Task: estimate the PBEsol result for tetragonal CrFe2Pd2 (I4/mmm) (at a pressure of 3 GPa) (remark: doubtful).
Answer: min. optical phonon freq. at Γ (imag. as negative) 104.1 1/cm

Q: What does PET-OMat-S (machine-learned potential) give for trigonal NaInSe2 (P-3m1) (biaxially strained by -3% in the (0001) plane)?
A: The energy relative to the unstrained structure is 14.50 meV atom⁻¹ and the mean in-plane stress (negative in compression) is -3.383 GPa.

Q: What does PBEsol give for trigonal YInW2O8 (P-3m1) (remark: without LO-TO splitting)?
A: The highest Γ-point phonon frequency is 981 1/cm.

Task: estimate the r2SCAN result for MgCu2SiS2TeSe (P1) (remark: doubtful).
Answer: mh* (harmonic average over directions) 0.612 m0

Q: What does r2SCAN give for orthorhombic BeZn4SeTe4 (Imm2)?
A: The largest Te–ligand distance in the first coordination shell is 2.646 angstrom.

Task: estimate the HISS result for MgHg4S4Se (R3m) (+1.6% biaxial strain in the (0001) plane, other dimensions held).
Answer: calculated band-gap energy 1.14 eV

Q: What does r2SCAN give for cubic Re6AlGe (Pm-3)?
A: The calculated band-gap energy is 0.00 eV.

Q: What does r2SCAN give for trigonal AuPt2 (P-3m1) (remark: without LO-TO splitting)?
A: The highest Γ-point phonon frequency is 153 1/cm.

Task: estimate the BLYP result for tetragonal ZrRu2Zn (P4/mmm).
Answer: atomic volume 16.3 Å³ per atom

Task: estimate the HSE06 result for orthorhombic ordered Rb0.75K0.25I (Cmmm) (biaxially strained by -1% in the (001) plane).
Answer: calculated Eg^dir 4.852 eV

Q: What does PBEsol give for ScAuSi (F-43m)?
A: The atomic volume is 19.0 Å³ per atom.
Experiment gives ScAuSi (P-6m2) a volume of 17.42 Å³/atom (diffraction).

Task: estimate the PET-OMat-S+D3(BJ) (machine-learned potential) result for orthorhombic Sc2SSe2 (Immm) (biaxially strained by +3% in the (001) plane).
Answer: energy relative to the unstrained structure 19.17 meV atom⁻¹ and mean in-plane stress (negative in compression) 4.347 GPa

Q: What does LDA give for cubic ZrCr2 (Fd-3m) (constrained to the NbCr2 lattice)?
A: The net magnetization is 0.00 μB per atom.

Q: What does PBEsol give for trigonal magnesium phosphide (Mg3P2) (P-3m1)?
A: The atomic volume is 19.2 Å³ per atom.
In experiments on Mg3P2 (Pn-3m), the volume is 20.75 Å³/atom (diffraction).

Task: estimate the HSE06 result for hexagonal Zr2Se (P6_3/mmc) (biaxially strained by +0.5% in the (11-20) plane).
Answer: electronic density of states near the Fermi level (within about 0.2 eV) 0.418 states/eV per atom, energy relative to the unstrained structure 0.611 meV atom⁻¹ and mean in-plane stress (negative in compression) 1.022 GPa

Q: What does mBEEF give for rhombohedral PdCu3 (R-3m)?
A: The electronic density of states near the Fermi level (within about 0.4 eV) is 0.359 states/eV per atom.